Simulation summary

compound, symmetry, method, volume per atom [Å3/atom], experimental value
La2CBr2, "R-3m, rhombohedral", r2SCAN, 29.3, -
AlBe2CuSe4, "I-42m, tetragonal", r2SCAN, 19.4, -
TiNbCSe, P-3m1, PBE, 14.2, -
Cu2Br3Cl, "P1, triclinic", optB86b-vdW, 24.1, -
MgMnCl4, P2/m, r2SCAN+U, 23.8, -
LaCdFe2O6, Pmc21, r2SCAN+U, 11.5, -
alpha-Hg3S2Cl2, I213, HSE06+D3, 25.1, volume 25.52 Å³/atom (diffraction)
Cd12Au5Sr2, "R-3m, rhombohedral", r2SCAN, 22.1, -